DFT results

Calculations on orthorhombic Ga4BPAs4 in Imm2 with DFT-r2SCAN yield a volume of 20.3 Å³ per atom.

With vdW-DF3-opt1, we obtain for trigonal PdWS2Se2 in P-3m1 a volume of 19.2 Å³ per atom.

With DFT-PBEsol, we obtain for orthorhombic SrPdNiGa5 in Imm2 (strained +4.5% in shear between [100] and [001]) an average nearest-neighbor distance ⟨dNN⟩ of 2.492 Å, a minimum first-shell coordination distance d_min of Ni of 2.271 Å and a maximum first-shell bond length around nickel of 2.556 Å.

Calculations on AgSnTlS3 in Cmcm with DFT-r2SCAN yield a lowest photon energy hν with α ≥ 10 μm⁻¹ of 1.830 eV, a 589 nm reflectivity of 36.40 %, a 589 nm refractive index of 3.936, an absorption index k at 589 nm of 0.624, a 193 nm refractive index of 1.479 and an absorption index k at 193 nm of 1.729.

Calculations on cubic Al in Ia-3 with DFT-r2SCAN yield a lowest ω_opt(Γ) (< 0 if imaginary) of -117.1 cm^-1.

Calculations on ScHfAu4Si2 in Amm2 (-2.4% biaxial strain in the (001) plane, other dimensions held) with DFT-r2SCAN yield an average nearest-neighbor distance ⟨dNN⟩ of 2.574 Å, a minimum first-shell coordination distance d_min of Si of 2.493 Å and a maximum first-shell bond length around silicon of 2.945 Å.

Calculations on Li3VO4 in P2/c with SOGGA11 yield a hole effective mass (harmonic mean over directions) of 1.524 m0.

With DFT-r2SCAN, we obtain for monoclinic SrAg2SnS3Se in P2 a hole effective mass (harmonic mean over directions) of 0.407 m0, a median optical excitation energy of 5.305 eV and a relative energy E_rel (reference: P1 ordering) of 0.083 meV atom⁻¹.

Calculations on tetragonal SiSe2 in I4/mcm with r2SCAN+D3(BJ) yield an electron effective mass of 0.58 m0.

Calculations on tetragonal Al4TaC5 in I4/m with DFT-PBEsol yield a volume of 9.9 Å³ per atom.

With HSE12s, we obtain for tetragonal ordered Sn0.5Si0.5O2 in P4_122 a calculated energy gap of 5.03 eV.

With DFT-PBEsol, we obtain for orthorhombic PbCd2HgSe4 in Aem2 an electron effective mass of 0.29 m0.

With DFT-r2SCAN, we obtain for rhombohedral Mo6Al7 in R-3m ([0001] axis strained uniaxially by +1%) a N(E) within ~0.4 eV of EF of 0.541 states/eV per atom, an E_strained − E_unstrained of 1.502 meV atom⁻¹ and a σ (uniaxial, tension positive) of 3.343 GPa.

Calculations on Fr2CuF5 in P4/mmm with DFT-PBEsol yield a near-EF spin polarization of 80.67 % and a highest spin moment of any atom of 0.559 μB.

With DFT-PBEsol, we obtain for scheelite-type PbWO4 in I4_1/a an arithmetic mean of the Voigt and Reuss shear moduli of 25.02 GPa, a Young's modulus E in the Hill approximation of 67.52 GPa, an elastic modulus C11 of 114.9 GPa, an elastic modulus C12 of 72.40 GPa and an elastic modulus C13 of 52.93 GPa.

With DFT-PBEsol, we obtain for monoclinic Cr3Hf2Ta3C8 in P2/m (remark: without LO-TO splitting) a top zone-centre optical mode of 739 cm^-1.

With DFT-PBEsol, we obtain for orthorhombic Cu2GeSe3 in Imm2 a volume of 21.3 Å³ per atom. In experiments on Cu2GeSe3 (Cc), the volume is 21.48 Å³/atom (293 K, diffraction).

Calculations on orthorhombic ZrBi2 in Pnma with DFT-r2SCAN yield a calculated density of 10.45 g/cc, an average nearest-neighbor distance ⟨dNN⟩ of 3.075 Å, an a-axis length of 7.763 Å, a b lattice parameter of 4.171 Å, a cell length c of 9.994 Å and a ⟨dNN⟩ (Zr site, 9-fold coordination) of 3.175 Å.

With DFT-r2SCAN, we obtain for LiK2F6 in P-62m (remark: doubtful: a missing or small moment may come from starting with too little spin, or none) a formation energy of -1.73 eV atom⁻¹.

With DFT (LDA), we obtain for H6InGaN2F6 in Cm (+2% biaxial strain in the (001) plane, other dimensions held) a calculated energy gap of 4.56 eV.

With r2SCAN+rVV10, we obtain for trigonal Nb4V2Mo3 in P-3m1 (-1% isotropic strain within the (0001) plane) a N(E) within ~0.2 eV of EF of 1.050 states/eV per atom.

Calculations on tetragonal UCuP2 in I4/mmm with PBEsol+SOC (remark: doubtful) yield a net magnetic moment μ of 0.28 μ_B/atom. In experiments on it, the saturation moment per atom is 0.245 μB (single crystal, magnetisation).

Calculations on monoclinic Cu2GaMnSe4 in C2 with DFT-PBEsol yield a calculated density of 5.524 g/cc and an average nearest-neighbor distance ⟨dNN⟩ of 2.389 Å.

Calculations on rhombohedral ScZn3AlO6 in R3m (ε_biax = -2.25% in the (11-20) plane, all other strains zero) with DFT-HSE06 yield a calculated lowest direct band-gap energy E_dir of 4.012 eV, an E_strained − E_unstrained of 15.33 meV atom⁻¹ and a ⟨σ∥⟩ (tension positive) of -9.703 GPa.

With DFT-r2SCAN, we obtain for orthorhombic TaTi3Co12 in Immm (at 4.5 gigapascals) (remark: doubtful) a maximum first-shell bond length around titanium of 2.580 Å and a relative volume variation of -2.275 %.

Calculations on Zn4InAlO7 in P63/mmc with HSE03 yield a calculated lowest direct band-gap energy E_dir of 2.743 eV.

With r2SCAN+D3(BJ), we obtain for monoclinic SrBi2O4 in C2/m (at 2 gigapascals) a volume of 16.9 Å³ per atom.

Calculations on hexagonal NpAlGa in P6/mmm (P6/mmm ordering, 20% unlike pairs) with PET-OMat-S (machine-learned potential) yield a formation energy of -0.14 eV atom⁻¹.

Calculations on Fe3In in P63/mmc (spins parallel) with DFT (LDA) yield a N(E) within ~0.2 eV of EF of 0.746 states/eV per atom, a near-EF spin polarization of -3.40 % and a highest spin moment of any atom of 2.179 μB.

Calculations on monoclinic BaCaY2O8 in Cm with DFT (LDA) (remark: doubtful: it includes the strain energy of another functional's geometry) yield a formation energy of -2.87 eV atom⁻¹.

With MACE-MPA-0 (machine-learned potential), we obtain for trigonal Ru2Pt7 in P-31m a volume of 15.2 Å³ per atom.

Calculations on rhombohedral Ru5CoNi in R3m with TM yield a calculated energy gap of 0.00 eV.